DFT results

ZnO (zinc oxide) [P4₂/mnm]
functional: DFT (LDA)
cell volume per atom: 11.9 Å³/atom
measured: ZnO (P63mc): volume = 11.90 Å³/atom (298 K, diffraction)

hexagonal GaTe [P6₃/mmc]
functional: rev-vdW-DF2
cell volume per atom: 30.8 Å³/atom
measured: GaTe (C2/m): volume = 29.94 Å³/atom (diffraction)

Ga5As4Sb [Cm]
functional: DFT-PBEsol
cell volume per atom: 23.8 Å³/atom

Ga₂In₃N₂As₃ [Cm]
functional: DFT-PBE
cell volume per atom: 21.0 Å³/atom

Y-Ni-Rh compound YNi₂Rh₃ [Cmmm]
functional: rSCAN
cell volume per atom: 15.3 Å³/atom

PtSTe [P-3m1]
functional: r2SCAN+D3(BJ)
cell volume per atom: 20.8 Å³/atom

NaI [R-3m]
functional: SevenNet-0 (machine-learned potential)
cell volume per atom: 34.5 Å³/atom
measured: NaI (Fm-3m): volume = 33.90 Å³/atom (diffraction)

YAlIn2N4 [R-3m]
functional: PET-OMAD-S+D3(BJ) (machine-learned potential)
cell volume per atom: 11.7 Å³/atom

Mn₃Ge (manganese germanide) [P6₃/mmc]
functional: DFT-PBEsol
cell volume per atom: 11.6 Å³/atom

ordered ZnSn₀.₂₅Ge₀.₂₅Si₀.₅N₂ [P1]
functional: DFT-PBE
cell volume per atom: 11.6 Å³/atom

ordered Sn₀.₅Ge₀.₅ [P6₃/mmc]
functional: PET-OMat-S (machine-learned potential)
cell volume per atom: 25.4 Å³/atom

AgAl6 [C2/m]
functional: DFT-PBEsol
cell volume per atom: 16.4 Å³/atom

SrAg2AlSb [I4mm]
functional: DFT (LDA)
cell volume per atom: 22.2 Å³/atom

GeSiN2O [P21]
functional: DFT-PBEsol
cell volume per atom: 12.9 Å³/atom

AlAs (aluminum arsenide)
functional: SevenNet-0+D3(BJ) (machine-learned potential)
cell volume per atom: 22.7 Å³/atom
measured: volume = 22.67 Å³/atom (diffraction)

ordered Ta₀.₅Nb₁.₅VC₃ [C2/m]
functional: DFT-PBEsol
cell volume per atom: 10.3 Å³/atom